| crystal | space group | system | method | volume per atom [Å³/atom] | experiment |
|---|---|---|---|---|---|
| Au2AgSn | Amm2 | +1.5% uniaxial strain along [001] | DFT-PBEsol | 18.4 | - |
| tetragonal GeSiCSn | P-4m2 | - | DFT (LDA) | 17.4 | - |
| rhombohedral GeSi7 | R3 | - | GFN1-xTB (tight binding) | 20.5 | - |
| tetragonal Al2ZnSe4 | I-4 | - | DFT-r2SCAN | 24.2 | volume 23.58 Å³/atom (diffraction) |
| BaNbO3 | Pm-3m | at 20 GPa | DFT-PBEsol | 12.4 | BaNbO3 (Pm-3m) at ambient pressure: volume 13.18 Å³/atom (diffraction) |
| hexagonal TiWSi2 | P-6m2 | - | MACE-MPA-0 (machine-learned potential) | 14.6 | - |
| monoclinic Ge2InSbTe5 | Cm | - | MACE-MPA-0 (machine-learned potential) | 31.7 | - |
| ScGaAl2O6 | R3 | +2.4% biaxial strain in the (10-10) plane | CHGNet 0.3.0 (machine-learned potential) | 10.1 | - |